Calculated properties

crystal	space group	case	functional	remark	result	experimental value
MgCd2Sc6In3	No. 12	-	DFT-PBEsol	-	speed of sound (shear waves, polycrystal) 2.473 km/s; Debye temperature from elastic constants 295.5 K	-
B33 HfNi	Cmcm	-	DFT-PBEsol	-	V/N 16 Å³/atom	-
TiNiCo4	No. 216	-	PBEsol+DMFT	-	maximum long-time d-shell magnetic moment in the paramagnetic phase 0.558 μB; max. instantaneous d moment 1.620 μB; quasiparticle mass enhancement 1.997	-
Y2S3	No. 70	-	HISS	-	theoretical Eg (direct) 3.176 eV	Y2S3 (monoclinic, P21/m): band gap = 2.58 eV
Al3PSb2	No. 156	-	AM05	-	V/N 26 Å³/atom	-
BaRhIrSn2	I-4m2	-	DFT-r2SCAN	-	300 K lattice-scattering resistivity in the basal plane 37.63 micro-ohm cm; phonon-induced electrical resistivity in the c direction at room temperature 15.74 micro-ohm cm; electron-phonon mass enhancement parameter λ 0.251; electronic MFP λe (T = 300 K) 11.50 nm	-
In3GaP3As	No. 6	-2.25% (001) biaxial strain, out-of-plane dimension fixed	r²SCAN50	-	theoretical Eg 3.7 eV	-
Ba3As2P	P-62m	-	DFT-PBEsol	-	formation energy -1.1 eV atom⁻¹	-
ordered In0.25Ga0.75As	No. 215	-	PET-OMat-S+D3(BJ) (machine-learned potential)	-	wavenumber of the lowest-lying optical phonon at the Brillouin zone centre (negative if imaginary) 44.48 cm^-1; directionally averaged lattice thermal conductivity κL at room temperature 17.77 W/(m·K); directionally averaged lattice thermal conductivity at room temperature without isotope scattering 17.89 W/(m·K)	-
TiMo2Sb	No. 40	-	DFT-PBEsol	-	V/N 16 Å³/atom	-
RbAsF4	No. 5	-	DFT-r2SCAN	-	static k value 6	-
InGaAlBSb4	I-4	-	DFT-PBEsol	-	formation energy 0.1 eV atom⁻¹	-
CuPtSb	No. 216	-	DFT-r2SCAN	-	V/N 19 Å³/atom	-
half-Heusler TaIrSn	-	-	DFT (LDA)	-	theoretical Eg 0.9 eV	optical gap = 2.4 eV (diffuse reflectance)
VRh2Ga	No. 123	-	PBEsol+DMFT	-	maximum long-time d-shell magnetic moment in the paramagnetic phase 0.397 μB; max. instantaneous d moment 1.898 μB; quasiparticle mass enhancement 1.325	-
ZrMoS4	No. 59	-	DFT (LDA)	doubtful: it includes the strain energy of another functional's geometry	formation energy -1.2 eV atom⁻¹	-
LaCu2Ge2	No. 139	-	PBEsol+SOC	-	electronic density of states near the Fermi level (within about 0.2 eV) 0.282 states/eV per atom	-
Ti4BN3	R-3m	-	PET-OMAD-S (machine-learned potential)	-	bulk modulus K 237 GPa	-
InAl2P2Sb	No. 156	under biaxial strain of +2.4% in the (0001) plane	DFT-r2SCAN	-	V/N 26 Å³/atom	-
Sr2FeAuO6	R-3	-	MACE-MPA-0 (machine-learned potential)	not the ground state	V/N 13 Å³/atom	-
FeMn2Pt	No. 123	-	PET-OMat-S (machine-learned potential)	-	wavenumber of the lowest-lying optical phonon at the Brillouin zone centre (negative if imaginary) 109.8 cm^-1	-
RuIr	No. 187	-	PET-OMat-S (machine-learned potential)	-	formation energy 0.0 eV atom⁻¹	-
Mo7Ir	No. 200	-	DFT-PBEsol	without LO-TO splitting	highest optical phonon frequency at Γ 283 cm^-1	-
CsHgBiF6	No. 149	-	DFT (LDA)	-	V/N 22 Å³/atom	-